Q: What does PET-MAD-S 1.6 (machine-learned potential) give for L12 Pt3Ga (Pm-3m) (remark: without LO-TO splitting)?
A: The highest phonon wavenumber at q = 0 (without LO–TO splitting) is 191 cm-1.

Task: estimate the HISS+SOC result for rock salt gallium monotelluride (Fm-3m) (-1% uniaxial strain along [111]) (remark: without LO-TO splitting).
Answer: highest phonon wavenumber at q = 0 (without LO–TO splitting) 65 cm-1
Experiment gives unstrained GaTe (C2/m) a highest zone-centre phonon of 284 cm⁻¹ (Raman scattering).

Task: estimate the MACE-MPA-0 (machine-learned potential) result for Y2LuAlO (P4/mmm) (at 15 GPa) (remark: without LO-TO splitting).
Answer: highest phonon wavenumber at q = 0 (without LO–TO splitting) 486 cm-1

Q: What does vdW-DF2 give for LaAlCO (P63mc) (remark: without LO-TO splitting)?
A: The highest phonon wavenumber at q = 0 (without LO–TO splitting) is 718 cm-1.

Q: What does GGA-PBEsol give for Cu2Al3 (P-3m1) (remark: without LO-TO splitting)?
A: The highest phonon wavenumber at q = 0 (without LO–TO splitting) is 356 cm-1.

Q: What does PET-OMat-S (machine-learned potential) give for Nb4Rh4Sn3Sb (P-43m) (-1% biaxial strain in the (111) plane) (remark: without LO-TO splitting)?
A: The highest phonon wavenumber at q = 0 (without LO–TO splitting) is 231 cm-1.

Task: estimate the r2SCAN+D3(BJ)-ATM result for BaHfS3 (barium hafnium sulfide) (R-3c) (remark: without LO-TO splitting).
Answer: highest phonon wavenumber at q = 0 (without LO–TO splitting) 451 cm-1

Task: estimate the PET-MAD-S 1.6+D3(BJ) (machine-learned potential) result for Ba5Nb4O15 (P-3m1) (remark: without LO-TO splitting).
Answer: highest phonon wavenumber at q = 0 (without LO–TO splitting) 852 cm-1

Q: What does HSE06 hybrid DFT give for Zn4TaPN6 (Cm) (on the lattice of Zn4AsPN6) (remark: without LO-TO splitting)?
A: The highest phonon wavenumber at q = 0 (without LO–TO splitting) is 972 cm-1.

Task: estimate the HSE06+D3(BJ) result for Cu2SnCl6 (R3) (+3% biaxial strain in the (0001) plane) (remark: without LO-TO splitting).
Answer: highest phonon wavenumber at q = 0 (without LO–TO splitting) 299 cm-1

Task: estimate the HSE06 hybrid DFT result for ScZrCu2 (P4mm) (remark: without LO-TO splitting).
Answer: highest phonon wavenumber at q = 0 (without LO–TO splitting) 232 cm-1

Task: estimate the GGA-PBEsol result for AuInSn (P42/mmc) (remark: without LO-TO splitting).
Answer: highest phonon wavenumber at q = 0 (without LO–TO splitting) 145 cm-1

Q: What does optB88-vdW give for L10 NiPd (remark: without LO-TO splitting)?
A: The highest phonon wavenumber at q = 0 (without LO–TO splitting) is 238 cm-1.

Q: What does HSE12s give for MgSc2N (R-3m) (remark: without LO-TO splitting)?
A: The highest phonon wavenumber at q = 0 (without LO–TO splitting) is 458 cm-1.

Q: What does SOGGA give for Ir2AgZn3 (Cmmm) (remark: without LO-TO splitting)?
A: The highest phonon wavenumber at q = 0 (without LO–TO splitting) is 237 cm-1.

Q: What does Vashishta (force field) give for SiC (carborundum) (P3m1) (+3% uniaxial strain along [11-20]) (remark: without LO-TO splitting)?
A: The highest phonon wavenumber at q = 0 (without LO–TO splitting) is 1016 cm-1.
In the lab, unstrained SiC (3-layer polytype, F-43m) shows a highest zone-centre phonon of 795 cm⁻¹ (Raman).

Q: What does GGA-PBEsol give for Na2Ga2TeSe3 (C2) (remark: without LO-TO splitting)?
A: The highest phonon wavenumber at q = 0 (without LO–TO splitting) is 249 cm-1.

Task: estimate the PET-OMAD-S (machine-learned potential) result for Cu2InGaS4 (I-4) (+1.5% uniaxial strain along [110]) (remark: without LO-TO splitting).
Answer: highest phonon wavenumber at q = 0 (without LO–TO splitting) 331 cm-1

Task: estimate the HSE06 hybrid DFT result for tetragonal silver indium disulfide (+1% uniaxial strain along [100]) (remark: without LO-TO splitting).
Answer: highest phonon wavenumber at q = 0 (without LO–TO splitting) 330 cm-1

Q: What does r2SCAN meta-GGA give for MgNiO2 (P4/mmm) (remark: without LO-TO splitting)?
A: The highest phonon wavenumber at q = 0 (without LO–TO splitting) is 507 cm-1.

Task: estimate the GGA-PBEsol result for La3Cd2 (I4/mmm) (remark: without LO-TO splitting).
Answer: highest phonon wavenumber at q = 0 (without LO–TO splitting) 106 cm-1

Task: estimate the GGA-PBEsol result for Pt5Cu4 (I4/mmm) (remark: without LO-TO splitting).
Answer: highest phonon wavenumber at q = 0 (without LO–TO splitting) 202 cm-1

Q: What does PET-MAD-S 1.6 (machine-learned potential) give for Cd2Pb2AsP2Sb (C2) (remark: without LO-TO splitting)?
A: The highest phonon wavenumber at q = 0 (without LO–TO splitting) is 274 cm-1.

Q: What does HSE06 hybrid DFT give for CsAu2Cl2I (P21/m) (remark: without LO-TO splitting)?
A: The highest phonon wavenumber at q = 0 (without LO–TO splitting) is 218 cm-1.